hexagonal TaN [No. 194]
functional: SevenNet-l3i5 (machine-learned potential)
average volume per atom: 11 Å³ per atom
observed: volume 9.89 Å³/atom (diffraction)